Simulation summary

formula & symmetry & system & experimental value & method & remark & calculated direct band gap [eV] \\
\hline
MoSSe & P-6m2 & - & - & HSE06 & - & 1.218 \\
H$_{3}$LuO$_{3}$ & P6$_{3}$ & +3% biaxial strain in the (11-20) plane & - & TPSS & doubtful: the cell may not be fully relaxed & 3.985 \\
ordered RuGe$_{0.125}$Si$_{0.875}$ & R3 & on the lattice of Co8GeSi7 & - & vdW-DF-cx & - & 0.257 \\
HfO$_{8}$SiTi$_{2}$ & Pm & +3% uniaxial strain along [010] & - & PBE0 & - & 4.145 \\
orthorhombic zinc silicon nitride & - & +2% biaxial strain in the (010) plane, other dimensions held & - & HSE06@PBE & - & 4.585 \\
B$_{2}$Na$_{4}$O$_{5}$ & C2/c & +1% biaxial strain in the (100) plane & - & HSE06@PBE & - & 5.325 \\
LiNaNb$_{2}$O$_{6}$ & R3 & - & - & PBE0@PBE & - & 5.793 \\
GeLi$_{2}$MoO$_{6}$ & R-3 & at 8 GPa & - & HSE06@PBE & - & 4.413 \\
AlSe$_{3}$Y & P6$_{3}$/mmc & - & - & HSE06@PBE & - & 0.981 \\
GeO$_{6}$Pb$_{2}$ & C222 & - & - & r²SCAN & - & 1.205 \\
h-BN & P63/mmc & +1.5% biaxial strain in the (0001) plane & BN (hexagonal (h-BN), P63/mmc): smallest direct gap = 6.4 eV (film, 300 K, photocurrent spectroscopy) & HSE06@PBE & - & 4.687 \\
Hg2Zn6S7Se & P3m1 & +2% biaxial strain in the (11-20) plane, other dimensions held & - & mBJ & - & 1.837 \\
wolframite-type MgWO4 & P2/c & - & band gap = 4.06 eV (wolframite, direct, optical absorption) & LDA & - & 3.384 \\
CdO$_{3}$Zn$_{2}$ & Cm & +2% uniaxial strain along [010], other dimensions held & - & PBEsol & doubtful: the gap is so narrow that the bands may be crossed or inverted & 0.142 \\
GaAl5P3As3 & P3m1 & +2% biaxial strain in the (0001) plane & - & PBE0@PBE & - & 2.654 \\
Cd$_{5}$HgS$_{6}$ & P3m1 & +3.38% shear strain between [0001] and [11-20] & - & GLLB-SC & - & 1.631 \\